{"compound": "Al6WO12", "space_group": "R-3", "system": "at p = 6 GPa", "method": "LDA", "ε∞ (isotropic average)": 4.287, "mean long-wavelength refractive index": 2.071, "birefringence Δn (ne − no)": -0.042}
{"compound": "Ta2Se", "space_group": "P4/nmm", "observed": "volume = 18.67 Å³/atom (diffraction)", "method": "rev-vdW-DF2", "V/N [Å³/atom]": 19}
{"compound": "CsRbGeBr2Cl2", "space_group": "I4mm", "method": "HLE17", "calculated bandgap [eV]": 2.1}
{"compound": "NiO (nickel oxide)", "space_group": "Fm-3m", "observed": "ordered moment = 2 μB (rock salt, for Ni)", "method": "LDA (VWN)", "remark": "not the ground state", "density of states within about 0.4 eV of the Fermi energy [states/eV per atom]": 1.083, "maximum local spin moment [μ_B]": 0.000}
{"compound": "MgYZn4", "space_group": "Immm", "method": "PBEsol", "remark": "without LO-TO splitting", "highest Γ-point phonon frequency [cm-1]": 237}
{"compound": "AgAl7", "space_group": "Cmmm", "method": "PET-OMAD-S (machine-learned potential)", "lowest optical phonon frequency at Γ (imaginary shown as negative) [cm-1]": 80.12}
{"compound": "Ba2TiTaO6", "space_group": "Fm-3m", "method": "r²SCAN+rVV10", "heat of formation [eV/atom]": -3.4}
{"compound": "Na2PbCl6 (sodium hexachloroplumbate)", "space_group": "P-3m1", "method": "PBEsol", "lowest optical phonon frequency at Γ (imaginary shown as negative) [cm-1]": -69.54, "ε∞ (isotropic average)": 2.804, "mean long-wavelength refractive index": 1.675}
{"compound": "MgCN2 (magnesium cyanamide)", "space_group": "R-3m", "method": "HSE06", "calculated direct band gap [eV]": 5.905}
{"compound": "Zn6SSe4Te", "space_group": "P3m1", "method": "Stillinger-Weber (force field)", "G_VRH [GPa]": 33.22, "VRH-averaged elastic modulus E [GPa]": 87.53, "elastic stiffness coefficient c11 [GPa]": 138.5, "elastic stiffness coefficient c12 [GPa]": 65.27, "elastic stiffness coefficient c13 [GPa]": 50.24, "elastic stiffness coefficient c33 [GPa]": 116.2}
{"compound": "SrMgAu2Ga2", "space_group": "P-3m1", "method": "SevenNet-0 (machine-learned potential)", "G_VRH [GPa]": 12.71, "VRH-averaged elastic modulus E [GPa]": 35.32, "elastic stiffness coefficient c11 [GPa]": 96.45, "elastic stiffness coefficient c12 [GPa]": 66.89, "elastic stiffness coefficient c13 [GPa]": 34.50, "elastic stiffness coefficient c33 [GPa]": 55.35}
{"compound": "Sc2SnC", "space_group": "R-3m", "method": "r2SCAN", "density [g/cc]": 5.011, "mean nearest-neighbor separation [Å]": 2.512, "a-axis lattice constant [Å]": 3.376, "c lattice constant [Å]": 22.22, "mean bond length between the C site and its 6 nearest neighbours [Å]": 2.294}
{"compound": "GaAs (gallium arsenide)", "space_group": "P4_2/mnm", "observed": "GaAs (F-43m): band gap = 1.42 eV (300 K, bulk)", "method": "HSE06", "calculated bandgap [eV]": 1.3}
{"compound": "AgCuIn2Bi2", "space_group": "F222", "method": "HSE06", "remark": "doubtful: it relaxed to a cell whose proportions differ from the given one's by over 8%", "calculated bandgap [eV]": 0.0}
{"compound": "Sc2Pt2Zn", "space_group": "C2/m", "method": "r²SCAN+SOC", "calculated bandgap [eV]": 0.0}
{"compound": "Ca3S2Se", "space_group": "Immm", "method": "LDA", "heat of formation [eV/atom]": -2.3}